α-cristobalite GeO2 (space group P41212), -1.5% biaxial strain in the (100) plane, other dimensions held
functional: revM06
calculated minimum direct energy gap: 7.640 eV
experiment: unstrained GeO2 (rutile, P42/mnm): band gap 4.68 eV (10 K, optical absorption)

NaLi<sub>2</sub>P (space group R3m)
functional: HSE
calculated minimum direct energy gap: 1.226 eV

BaAg<sub>2</sub>SnS<sub>4</sub> (space group I222)
functional: PBEsol+D3(BJ)
calculated minimum direct energy gap: 0.923 eV

Al4PAs3 (space group P-4m2), +2% biaxial strain in the (001) plane
functional: r²SCAN+D3(BJ)
calculated minimum direct energy gap: 1.611 eV

In<sub>3</sub>AlP<sub>2</sub>Sb<sub>2</sub> (space group Pmm2), in the In<sub>3</sub>AlAs<sub>2</sub>Sb<sub>2</sub> lattice
functional: HSE
calculated minimum direct energy gap: 0.530 eV

Pb3ZnSe2Te2 (space group R-3m), on the lattice of Pb3CdSe2Te2
functional: HSE03
calculated minimum direct energy gap: 0.779 eV

MgCdTe2 (space group P-4m2), at 1.5 GPa
functional: r²SCAN
calculated minimum direct energy gap: 2.125 eV

NaIrTe2 (space group P63/mmc)
functional: HSE
calculated minimum direct energy gap: 1.291 eV

Pb3SeTe2 (space group Immm)
functional: HSE
calculated minimum direct energy gap: 0.969 eV

LaYCu2O4 (space group P-3m1)
functional: HSE
calculated minimum direct energy gap: 4.028 eV

chalcopyrite copper indium selenide (space group I-42d), +1.6% uniaxial deformation along [110]
functional: HSE
calculated minimum direct energy gap: 0.745 eV
experiment: unstrained CuInSe2 (I-42d): band gap 1.04 eV (298 K)

MgCd<sub>3</sub>Hg<sub>2</sub>Te<sub>6</sub> (space group P3m1)
functional: HISS+SOC
calculated minimum direct energy gap: 0.878 eV

Cd<sub>2</sub>ZnSeTe<sub>2</sub> (space group I-4m2), strained +3.6% in shear between [001] and [100]
functional: HSE
calculated minimum direct energy gap: 1.427 eV
strain energy: 3.076 meV atom⁻¹
τ<sub>shear</sub>: 0.881 GPa

CrSi<sub>2</sub> (chromium disilicide) (space group Fddd), +3% isotropic strain within the (001) plane
functional: r²SCAN
calculated minimum direct energy gap: 0.713 eV
experiment: unstrained CrSi2 (P6222): smallest direct gap 0.67 eV (optical absorption)

Sr<sub>2</sub>PbO<sub>4</sub> (strontium orthoplumbate) (space group I4/mmm), in the Sr<sub>2</sub>GeO<sub>4</sub> lattice
functional: RS-DDH
calculated minimum direct energy gap: 5.557 eV
experiment: unstrained Sr2PbO4 (orthorhombic Pbam): band gap 1.75 eV (powder, 300 K, UV-Vis diffuse reflectance)

AgSeO3 (space group P21/m), on the lattice of AgTeO3
functional: HSE
calculated minimum direct energy gap: 2.377 eV